| Crystal | Symmetry | Case | Method | Remark | Result | measured |
|---|---|---|---|---|---|---|
| CrPS$_3$ | C2/m, #12 | - | LDA | - | electronic density of states near the Fermi level (within about 0.2 eV) 0.435 states/eV per atom; spin polarization near the Fermi level 2.42 %; maximum local spin moment 2.823 μ_B | - |
| Pb$_2$GeHgTe$_4$ | Cmmm, #65 | - | r²SCAN | - | electronic density of states near the Fermi level (within about 0.2 eV) 0.321 states/eV per atom | - |
| hexagonal iron germanide | P6/mmm, #191 | +3% strain applied along the [0001] axis | r²SCAN | - | electronic density of states near the Fermi level (within about 0.2 eV) 0.510 states/eV per atom; spin polarization near the Fermi level 0.41 %; maximum local spin moment 2.423 μ_B; E$_{strain}$ 8.378 meV/atom; uniaxial tensile stress (negative in compression) 5.909 GPa | unstrained FeGe (B35-type hexagonal kagome (CoSn type), P6/mmm): ordered moment = 1.5 μB (single crystal, for Fe, neutron scattering) |
| Sc$_3$SiS$_2$ | Immm, #71 | biaxial ε$_∥$ = -0.5%, (001) plane | HSE06 | - | electronic density of states near the Fermi level (within about 0.2 eV) 0.234 states/eV per atom; E$_{strain}$ 0.636 meV/atom; ⟨σ$_∥$⟩ (tension positive) -1.059 GPa | - |
| Ni$_3$Se$_4$ (trinickel tetraselenide) | C2/m, #12 | cell parameters taken from Pd$_3$Se$_4$ | HSE06 | - | electronic density of states near the Fermi level (within about 0.2 eV) 0.435 states/eV per atom | - |
| Hf2CoMg | F-43m | - | WC | - | electronic density of states near the Fermi level (within about 0.2 eV) 1.299 states/eV per atom; mean Fermi speed 1.607 10⁵ m/s; spin polarization near the Fermi level 21.24 %; maximum local spin moment 0.318 μ_B | - |
| AgAl4 | R-3m | - | r²SCAN | - | electronic density of states near the Fermi level (within about 0.2 eV) 0.298 states/eV per atom | - |
| PtBi$_2$SnO$_6$ | R3, #146 | - | LDA | - | electronic density of states near the Fermi level (within about 0.2 eV) 0.161 states/eV per atom | - |
| VGa | Cmcm, #63 | - | vdW-DF3-opt2 | - | electronic density of states near the Fermi level (within about 0.2 eV) 0.589 states/eV per atom; mean Fermi speed 2.864 10⁵ m/s | - |
| Mg3Sc4Al | P4/mmm | - | r²SCAN | - | electronic density of states near the Fermi level (within about 0.2 eV) 0.848 states/eV per atom; shear modulus (VRH average) 36.67 GPa; Hill-averaged Young's modulus 90.78 GPa; C$_{11}$ 81.03 GPa; C$_{12}$ 44.56 GPa; C$_{13}$ 48.98 GPa | - |
| V6RuCo | Pm-3 | -1% uniaxial strain along [001] | r²SCAN | - | electronic density of states near the Fermi level (within about 0.2 eV) 0.772 states/eV per atom; E$_{strain}$ 1.463 meV/atom; uniaxial tensile stress (negative in compression) -3.617 GPa | - |
| Tm$_2$PdPtBi$_2$ | P$\bar{4}$m2, #115 | - | HSE06 | doubtful: the average over energy may be far from the value at the Fermi level itself, and can even change the other way | electronic density of states near the Fermi level (within about 0.2 eV) 0.102 states/eV per atom | - |
| Hf$_3$GeN | Cmcm, #63 | biaxial ε$_∥$ = +1.6%, (100) plane | r²SCAN | - | electronic density of states near the Fermi level (within about 0.2 eV) 0.368 states/eV per atom; E$_{strain}$ 6.701 meV/atom; ⟨σ$_∥$⟩ (tension positive) 4.295 GPa | - |
| Mg$_3$LaZr$_2$ | P4/mmm, #123 | - | HSE06 | - | electronic density of states near the Fermi level (within about 0.2 eV) 0.886 states/eV per atom | - |
| VNbFe4 | F-43m | on the lattice of VReFe4 | PBEsol | doubtful | electronic density of states near the Fermi level (within about 0.2 eV) 1.201 states/eV per atom; spin polarization near the Fermi level 5.35 %; shear modulus (VRH average) 133.3 GPa; Hill-averaged Young's modulus 347.9 GPa; C$_{11}$ 456.0 GPa; C$_{12}$ 218.7 GPa | - |
| TaRu2In | Fm-3m | +4.5% shear strain between [110] and [001] | OFR2 | doubtful: the average over energy may be far from the value at the Fermi level itself, and can even change the other way | electronic density of states near the Fermi level (within about 0.2 eV) 0.131 states/eV per atom | - |
| Si7C | Pm | +3% biaxial strain in the (100) plane, other dimensions held | rSCAN | - | electronic density of states near the Fermi level (within about 0.2 eV) 0.048 states/eV per atom | - |
| NiTi austenite | - | under 8 GPa pressure | r²SCAN | - | electronic density of states near the Fermi level (within about 0.2 eV) 1.216 states/eV per atom; mean Fermi speed 3.745 10⁵ m/s | - |
| Pt2Si | P63/mmc | - | rSCAN | - | electronic density of states near the Fermi level (within about 0.2 eV) 0.366 states/eV per atom | - |
| Ag4Ni5 | I4/mmm | - | PBEsol | - | electronic density of states near the Fermi level (within about 0.2 eV) 1.099 states/eV per atom; spin polarization near the Fermi level -50.40 %; maximum local spin moment 0.534 μ_B | - |
| ScRh$_4$In$_3$ | R$\bar{3}$m, #166 | shear strain of +6.75% between the [1$\bar{1}$00] and [0001] directions | r²SCAN | doubtful: the average over energy may be far from the value at the Fermi level itself, and can even change the other way | electronic density of states near the Fermi level (within about 0.2 eV) 0.464 states/eV per atom | - |
| YC (yttrium monocarbide) | Cmcm, #63 | - | HSE06 | - | electronic density of states near the Fermi level (within about 0.2 eV) 0.317 states/eV per atom; mean Fermi speed 5.886 10⁵ m/s | - |
| Au$_4$Ga$_3$Bi$_3$ | P3m1, #156 | cell parameters taken from Au$_4$Ga$_3$Sb$_3$ | HSE06 | - | electronic density of states near the Fermi level (within about 0.2 eV) 0.313 states/eV per atom | - |
| FePd$_3$Ni$_4$ | I4/mmm, #139 | - | v2-sregTM | - | electronic density of states near the Fermi level (within about 0.2 eV) 0.813 states/eV per atom; spin polarization near the Fermi level -60.43 %; maximum local spin moment 3.057 μ_B | - |
| Cd$_4$Sb$_2$S | I4/mmm, #139 | - | WC | - | electronic density of states near the Fermi level (within about 0.2 eV) 0.406 states/eV per atom | - |
| Ti6IrBi | Pm-3 | at 3 GPa | r2SCAN+SOC | - | electronic density of states near the Fermi level (within about 0.2 eV) 0.985 states/eV per atom | - |
| HfSnMgN | Cmcm, #63 | - | HISS | - | electronic density of states near the Fermi level (within about 0.2 eV) 0.292 states/eV per atom | - |
| Ni$_4$Cu$_3$ | I4/mmm, #139 | biaxial ε$_∥$ = +1.5%, (001) plane | HSE06 | - | electronic density of states near the Fermi level (within about 0.2 eV) 0.376 states/eV per atom; spin polarization near the Fermi level -47.27 %; maximum local spin moment 0.943 μ_B | - |
| UWN$_4$ | P4/mmm, #123 | +1.5% biaxial strain in (001), no Poisson relaxation | HSE12 | - | electronic density of states near the Fermi level (within about 0.2 eV) 0.092 states/eV per atom; E$_{strain}$ 12.37 meV/atom; ⟨σ$_∥$⟩ (tension positive) 12.06 GPa | - |
| ScPt$_5$As | P4/mmm, #123 | - | LDA | - | electronic density of states near the Fermi level (within about 0.2 eV) 0.198 states/eV per atom | - |
| AuZn5 | Cmmm | - | HSE06 | - | electronic density of states near the Fermi level (within about 0.2 eV) 0.219 states/eV per atom | - |
| Zr$_2$GePTe$_2$ | P$\bar{4}$m2, #115 | cell parameters taken from Zr$_2$GeAsTe$_2$ | HSE06+D3(BJ) | - | electronic density of states near the Fermi level (within about 0.2 eV) 0.254 states/eV per atom | - |